In experiments on unstrained NiF2 (rutile with small orthorhombic distortion below TN, P42/mnm), the ordered moment is 1.96 μB (single crystal, for Ni, 10 K, high-energy nonresonant magnetic x-ray diffraction). Within PBEsol, rutile-type NiF2 (biaxial ε∥ = +0.8%, (001) plane) is found to have a maximum local spin moment of 1.615 μ_B, a strain energy Es of 0.543 meV atom⁻¹ and an average in-plane stress (σxx + σyy)/2 (tensile > 0) of 1.339 GPa.
Experiment gives InP (F-43m) a hole mass of 0.56 m_e (300 K). zinc-blende InP in F-43m, no. 216 was studied in PBE, where its hole effective mass (harmonic mean over directions) equals 0.082 mₑ.
In the lab, Mo (Im-3m) shows a bulk modulus of 261.2 GPa (bcc, polycrystal, 293 K). Within LDA, Mo in Im-3m is found to have an incompressibility of 291 GPa.
3R-MoTe2 in R3m was studied in rVV10, where its softest optical mode frequency at q = 0 (negative if unstable) equals 111.0 cm⁻¹.